Crystal & Symmetry & Case & Functional & Remark & Result & observed \\
\hline
trigonal Cs$_2$SO$_3$ & P$\bar{3}$m1 & - & SevenNet-l3i5 (machine-learned potential) & - & average volume per atom 24 A^3/atom & - \\
tetragonal MgHfPt$_2$Bi$_2$ & I$\bar{4}$2d & (110) face, 4.6 Å slab & PET-OMat-S (machine-learned potential) & - & E$_{surf}$ 0.8 J/m^2 & - \\
Ru3Ir & P63/mmc & (0001) surface, 8.6 Å film & DFT-PBEsol & - & E$_{surf}$ 3.0 J/m^2 & - \\
orthorhombic GaAl$_6$P$_4$As$_3$ & Imm2 & Ge substituting for P (site 2 of 2), 1/8 substitution & r2SCAN+D3(BJ) & doubtful & net magnetic moment of the simulation cell (spin only) 0.226 μ_B; maximum local spin moment 0.043 μ_B & - \\
h-barium titanate & - & - & DFT-HSE06 & - & calculated max. energy gap near E$_F$ 3.317 eV; calculated energy separation between the highest filled and lowest empty states 3.317 eV & BaTiO3 (P4mm): band gap = 3.2 eV (undoped) \\
Zr4AuAg & P4/mmm & (101) surface, 12.5 Å film & DFT-r2SCAN & - & vacuum work function 3.2 eV & - \\
tetragonal Cs$_4$KAu$_5$ & P4/mmm & (110) face, 11.7 Å slab & DFT-r2SCAN & - & conduction band minimum below the vacuum level 2.2 eV & - \\
tetragonal Ga$_4$PAs$_3$ & P$\bar{4}$m2 & - & DFT-HSE06 & - & calculated max. energy gap near E$_F$ 1.614 eV; calculated energy separation between the highest filled and lowest empty states 1.614 eV & Ga4PAs3 (alloy, F-43m): band gap = 1.72 eV (film, photoluminescence) \\
MgLaRhSi2 & I-4m2 & Zn substituting for Si, 1 in 10 & MACE-MPA-0 (machine-learned potential) & - & substitution energy 0.9 eV & - \\
TiGeO$_4$ & - & film with its surfaces parallel to the (100) planes, thickness ≈ 9 Å, indices referred to the ordered cell, Hf substituted for the outermost Ti & DFT-PBEsol & - & ⟨d$_{NN}$⟩ 1.870 angstrom; out-of-plane distance between the outermost atoms 8.377 angstrom; minimum distance d$_{min}$ from a substitution site to any atom in the rest of the slab 1.912 angstrom & - \\
rhombohedral LaRh$_2$NiGa$_4$ & R$\bar{3}$m & (10$\bar{1}$0) face, 6.0 Å slab & BEEF-vdW & - & vacuum work function 4.2 eV & - \\
tetragonal Sr$_2$MgZn & P4/mmm & (110) face, 13.7 Å slab & r2SCAN+SOC & - & E$_{surf}$ 0.5 J/m^2 & - \\
tetragonal NbCuAl & I4mm & (110) face, 16.2 Å slab & DFT-r2SCAN & - & calculated electronic band gap 0.0 eV & - \\
tetragonal Mg$_2$AgAlSe$_4$ & I$\bar{4}$2m & (100) face, 8.9 Å slab & DFT-PBEsol & - & ionization potential (IP) 5.9 eV & - \\
Ta2W2SSe7 & Pm & In substituting for W (next to 2 S and 4 Se), 1 in 8 & rev-vdW-DF2 & - & electronic DOS in a window of about ±0.4 eV centered on the Fermi energy 0.436 states/eV per atom & - \\
tetragonal KRh$_2$As$_2$ & I4/mmm & (100) face, 7.9 Å slab & DFT-PBEsol & - & vacuum work function 4.1 eV & - \\
Rh3Cu3Ni2 & Amm2 & - & DFT-PBEsol & - & spin polarization P close to the Fermi level -7.56 %; maximum local spin moment 0.241 μ_B; excess enthalpy over a mechanical mixture of Cmmm Rh$_3$Ni$_5$ and Cmmm Rh$_3$Cu$_5$ 29.23 meV/atom & - \\
rhombohedral SrCaNF & R3m & (11$\bar{2}$0) face, 7.2 Å slab & r2SCAN+SOC & - & ionization potential (IP) 2.6 eV & - \\
SmRh & Pm-3m & (110) surface, 7.2 Å film & DFT-PBEsol & - & vacuum work function 3.2 eV & - \\
TaMo3S7Te & P3m1 & neutral Mo vacancy (site 3 of 3), 36-atom cell, from the pure elements & DFT-HSE06 & doubtful: it includes the strain energy of another functional's geometry & defect formation energy 7.3 eV & - \\
monoclinic Cs$_2$NaVO$_4$ & P2$_1$/m & (010) face, 15.3 Å slab & DFT-r2SCAN & - & E$_{surf}$ 0.4 J/m^2 & - \\
γ-nickel & - & - & DFT (LDA) & - & electronic DOS in a window of about ±0.4 eV centered on the Fermi energy 1.511 states/eV per atom; spin polarization P close to the Fermi level -62.10 %; maximum local spin moment 0.646 μ_B & ordered moment = 0.6 μB (for Ni, reduced to saturation at 0 K) \\
rhombohedral Ta$_6$Fe$_7$ & R$\bar{3}$m & (10$\bar{1}$1) face, 12.3 Å slab & PET-OMat-S (machine-learned potential) & - & E$_{surf}$ 2.9 J/m^2 & - \\
V4WIr5 & P4/mmm & (110) surface, 3.9 Å film & DFT-HSE06 & - & calculated electronic band gap 0.0 eV & - \\